crystal; space group; case; functional; remark; result; measured
Cd5BeS3Te3; Cm; -; TASK; -; theoretical smallest direct gap 2.082 eV; -
ZrSn2S4Se2; C2/m; +1.5% biaxial strain in the (001) plane; r2SCAN+D3(BJ); -; theoretical smallest direct gap 0.716 eV; -
BaC2 (barium carbide); #12; -; HSE06@PBE; -; theoretical smallest direct gap 3.708 eV; -
Cs4Ca2Cl4IBr3; #38; -; HSE06; -; theoretical smallest direct gap 5.460 eV; -
anti-ReO3 copper(I) nitride; -; biaxially strained by -0.8% in the (110) plane; TASK; -; theoretical smallest direct gap 0.750 eV; Cu3N (cubic anti-ReO3, Pm-3m): smallest direct gap = 1.68 eV (film, 300 K, FTIR transmission and reflection)
Al2InAs3; #36; [001] axis strained uniaxially by +0.75%; optB88-vdW; -; theoretical smallest direct gap 1.052 eV; -
C5H7N11O6; P-1; -; HSE06+D3(BJ); doubtful: the cell isn't fully relaxed; "theoretical smallest direct gap 3.171 eV; hole mass (harmonic mean over directions) 5.210 m_e"; -
Ag3PTe2S2; #7; -; PBE0; -; theoretical smallest direct gap 2.442 eV; -